CaAl2Si2 (space group P-3m1) by GGA-PBEsol => lattice constant a 4.131 Å, lattice constant c 6.983 Å, density 2.417 g/cm³, mean distance to the nearest neighbour 2.602 Å [lab value: a = 4.137, c = 7.131 Å (trigonal CaAl2Si2-type, 298 K, single crystal X-ray diffraction)]
LiMn4O8 (space group R-3m) by GGA-PBEsol => lattice constant a 5.639 Å, lattice constant c 14.88 Å, density 4.312 g/cm³, mean distance to the nearest neighbour 1.922 Å
PdNi3Si4 (space group Pm), (001) plane strained biaxially by +0.75% by GGA-PBEsol => lattice constant a 5.288 Å, lattice constant b 3.376 Å, lattice constant c 5.657 Å, density 6.492 g/cm³, mean distance to the nearest neighbour 2.301 Å, shortest distance from Pd to its first shell of neighbours 2.365 Å
CdZn3S2Se2 (space group P3m1), at 4 GPa by GGA-PBE => lattice constant a 3.926 Å, lattice constant c 13.10 Å, density 5.040 g/cm³, mean distance to the nearest neighbour 2.392 Å, shortest distance from Cd to its first shell of neighbours 2.494 Å, longest distance from Cd to its first shell of neighbours 2.564 Å